First-principles data

Crystal & Space group & measured & Functional & Remark & Volume [Å³ per atom] \\
\hline
triclinic ordered NbOI$_{0.5}$Br$_{1.5}$ & P1 & - & LDA & doubtful & 22.0 \\
Co3Al & Fm-3m & - & PET-OMat-S (machine-learned potential) & - & 11.4 \\
MgGd3O & Pm-3m & - & HSE06 & not the ground state & 23.6 \\
rhombohedral BiCrO$_{3}$ (bismuth chromite) & R-3c & BiCrO3 (C2/c): volume = 11.78 Å³/atom (7 K, diffraction) & PET-OMat-S (machine-learned potential) & not the ground state & 12.1 \\
WNi4 & I4/m & volume = 11.67 Å³/atom (diffraction) & PET-OMat-S (machine-learned potential) & - & 11.7 \\
Hf2VCN2 & Cm & - & PET-OMat-S (machine-learned potential) & - & 11.2 \\
trigonal C2 Nb1 Si2 Zr3 & P3m1 & - & PBEsol & - & 15.2 \\
rhombohedral ordered AlTe$_{0.25}$Se$_{0.25}$S$_{0.5}$ & R3m & - & HSE06+D3(BJ) & - & 23.6 \\